Computed values

Within r2SCAN, the (10-1) surface of Sc6O5 (C2/m) is found to have a vacuum work function of 2.46 eV.
Within the Bethe-Salpeter equation for an X-ray absorption spectrum (on r2SCAN's bands), CuBC4N4 (P-43m) is found to have a σ_abs at the first C K-edge XAS peak (BSE) of 11.3 Mb.
scheelite-type MoBaO4 (I41/a) was studied in B3LYP, of the electrons alone, at long wavelengths, where its n_max − n_min equals 0.011 and its refractive index n equals 1.777.
Within HSE06, In2CdCu2Se5 (C2221) is found to have a theoretical E_gap of 0.90 eV.
Within Meep, on r2SCAN+rVV10, maslovite (PtBiTe) (gap: HSE06) is found to have a two-pitch best-focus delta of the mask of 10.1 nm and a contrast for dense lines and spaces on the mask of 93.4 %.
Within r2SCAN, Zn5Cu2Ru (I4/mmm) is found to have a width of the hyperbolic energy window of 0.00 eV, a metric chroma (C*) of 7, a CIELAB lightness of 75.2, an a* (+ red, − green) of 6, a b* component in CIE L*a*b* color space of -4 and a minimum principal-axis plasma energy ħω_p,min of 4.06 eV.
Within r2SCAN+rVV10, Cd2GeS4 (I-42m) is found to have a mean atomic volume of 24.8 Å³/atom.
NiCs2Cl5 (P4/mmm) was studied in Boltzmann equation in r2SCAN, where its coherence fraction κ_C/(κ_P + κ_C) at 300 K from r2SCAN BTE calculations equals 11.19 % and its mean phonon Γ/ω at 300 K (r2SCAN BTE) equals 5.95 %.
Ag2CaS2 (P-3m1) was studied in r2SCAN's bands fitted to HSE06's (with spin-orbit coupling), where its E_g of the adopted band structure in HSE06 with spin-orbit interaction equals 1.87 eV.
Co9Ge4H2 (Fmm2) (gap: HSE06, wavelength: 248, period: 100, width: 30, height: 150) was studied in r2SCAN, with independent particles, where its 248 nm refractive index (RI) of the film equals 2.28 and its k_film(248 nm) equals 2.00.
Zn2Cu5Ge (I4/mmm) was studied in linear response in r2SCAN, where its e-ph coupling parameter λ from the r²SCAN meta-GGA equals 0.31.
chalcopyrite InLiTe2 was studied in Boltzmann equation in r2SCAN, where its coherence fraction κ_C/(κ_P + κ_C) at 300 K from r2SCAN BTE calculations equals 1.30 %, its max-to-min anisotropy ratio of the phonon thermal conductivity at 300 K from r²SCAN BTE calculations equals 1.38, its smallest eigenvalue of the κ_L tensor at 300 K (r2SCAN-BTE) equals 4.63 W/mK, its mean phonon Γ/ω at 300 K (r2SCAN BTE) equals 1.28 % and its mean phonon thermal conductivity at 300 K calculated with the r2SCAN functional equals 5.21 W/mK.
Ru2FeSn (Fm-3m) was studied in Meep, on r2SCAN, where its wire-grid polarisation extinction ratio for 248 nm light equals 23.3 dB and its wire-grid transmittance T at λ = 248 nm equals 44 %.
Within r2SCAN+rVV10, SnGa4Sb2Se (I-4) is found to have a magnetic moment of 0.00 μB per atom.
Experimentally, SiO2 (P42/mnm) has an optical gap of 8.75 eV (single crystal, 290 K, optical absorption threshold). stishovite (SiO2) (P42/mnm) was studied in HSE06, where its theoretical lowest direct bandgap equals 7.66 eV.
Mn2ZnO4 (I41/amd) was studied in HSE06, where its largest atomic magnetic moment equals 3.30 Bohr magnetons, its magnetization equals 0.00 T and its energy advantage of parallel spin alignment over the best alternative arrangement equals -51 meV per magnetic atom.
TlCsSiS3 (C2/m) was studied in r2SCAN+rVV10, where its magnetic moment equals 0.00 μB per atom.
Within Boltzmann equation in r2SCAN, ZnLaPO (P4/nmm) is found to have a coherence fraction κ_C/(κ_P + κ_C) at 300 K from r2SCAN BTE calculations of 2.00 %, a max-to-min anisotropy ratio of the phonon thermal conductivity at 300 K from r²SCAN BTE calculations of 2.68, a smallest eigenvalue of the κ_L tensor at 300 K (r2SCAN-BTE) of 3.74 W/mK, a mean phonon Γ/ω at 300 K (r2SCAN BTE) of 2.00 %, an orientation-averaged phonon thermal conductivity at 300 K from r²SCAN Boltzmann transport calculations of 7.94 W/mK and a r2SCAN orientationally averaged lattice thermal conductivity κ_lat for 20 nm grains at 300 K of 3.47 W/mK.
Within r2SCAN, ScPdZn (Cmcm) is found to have a fraction of the positive contribution to thermal expansion canceled by modes with negative Grüneisen parameters at 300 K (r2SCAN) of 1 %, an orientationally averaged coefficient of linear thermal expansion α_L at 300 K from fully quasiharmonic r²SCAN calculations of 12.7 ppm/K and a mean linear CTE mismatch with 21 × 10⁻⁶/K at 300 K (r2SCAN) of 9.1 ppm/K.
ZnBeGe2As4 (I-42m) (start: HSE06) was studied in GW (G₀W₀@HSE06), where its theoretical E_gap equals 0.78 eV.
AgGaTeS (Cc) was studied in r2SCANh, where its theoretical lowest direct bandgap equals 1.66 eV, its theoretical band gap including spin-orbit coupling equals 1.60 eV, its ρ_calc equals 5.45 g/cm3 and its decomposition energy ΔE_d (compound minus competing phases) equals 30 meV atom⁻¹.
La3Lu2Ga3O12 (Ia-3d) was studied in an independent-particle absorption spectrum (r2SCAN, shifted to HSE06's gap), where its double refraction at 589 nm (if that is longer than the direct-gap wavelength) equals 0.000, its refractive index at 589 nm (for photon energies below the direct gap) equals 1.94, its theoretical absorption onset relative to the band gap equals 0.03 eV, its 589 nm birefringence equals 0.000 and its refractive index n (λ = 589 nm) equals 1.944.
CdSiAsP (Cc) (start: r²SCAN, carriers: holes) was studied in G₀W₀@r2SCAN, where its m_h* (G0W0, lightest direction) equals 0.18 m₀, its hole mass m_h at the G_0W_0 level (max. over directions) equals 0.71 m₀, its assured hole density-of-states effective mass (G0W0) equals 0.37 m₀, its hole complexity factor (G0W0) equals 1.1 and its assured Fermi surface complexity factor for holes from G0W0 equals 1.1.
Within r2SCAN, the (132) C5N4 surface (I-4) (remark: may be polar) is found to have a surface formation energy of 2.28 J/m².